DFT results

According to r2SCAN+rVV10 with HSE06 band edges, HfSe2/phosphorene bilayer (remark: this method failed a lab check: barrier for holes) has a valence band offset (phosphorene relative to HfSe2) of 0.462 eV.
According to r2SCAN+rVV10 with HSE06 band edges, a tetragonal NbAs(001) contact on SiC(100) [F-43m], lattice match 2 (remark: this method failed a lab check: a barrier's change between two metals on one substrate) has a Φ_Bn of 0.618 eV and a Φ_Bp of 1.61 eV.
At the r2SCAN+rVV10 level, rhombohedral LiNbO3(11-20) with an orthorhombic ZrSi2(001) overlayer shows a shortest interatomic distance across the interface of 1.70 Å.
At the r2SCAN+rVV10 with HSE06 band edges level, a cubic PdSb2(100) contact on cubic LuNiSb(110) (remark: this method failed a lab check: a barrier's change between two metals on one substrate) shows a Φ_Bn of 0.355 eV and a Φ_Bp of -0.0112 eV.
At the r2SCAN+rVV10 level, cubic Au(111) with a tetragonal TaRu(110) overlayer shows a work of separation (WoS) of 3.38 J m⁻², a shortest interatomic distance across the interface of 2.67 Å and an interfacial contact potential of -0.463 eV.
According to DFT (r2SCAN), α-quartz-type GaAsO4 has a volume per atom of 14 Å3/atom. In experiments on it, the volume is 13.61 Å³/atom (173 K, diffraction).
According to r2SCAN+rVV10 with HSE06 band edges, ML ZrS3 in contact with Sc(0001) (remark: the sheet didn't stay whole; this method failed a lab check: a barrier's change between two contacts, against spectra) has a Φ_Bn of -0.0219 eV and a Φ_Bp of 2.05 eV.
According to r2SCAN+rVV10 with HSE06 band edges, WSe2/MoxW1−xTe2 (x = 0.5) bilayer (remark: this method failed a lab check: barrier for holes) has a valence band offset (Mo0.5W0.5Te2 relative to WSe2) of 0.283 eV.